Benchmark for orthorhombic Bi5O7I

Volume. Calculations give 19.14 Å³/atom with r²SCAN+rVV10, 20.04 Å³/atom with DFT-r2SCAN and 19.46 Å³/atom with r²SCAN+D4. Experiment gives 19.24 Å³/atom (diffraction).

Band gap. Calculations give 3.60 eV with DD-r²SCANH with spin-orbit coupling, 3.70 eV with DFT-HSE06, 3.22 eV with DFT-r2SCAN, 3.20 eV with r²SCAN+D4 and 3.15 eV with r²SCAN+rVV10. Measurements give 2.59 eV (orthorhombic, powder, UV-Vis diffuse reflectance).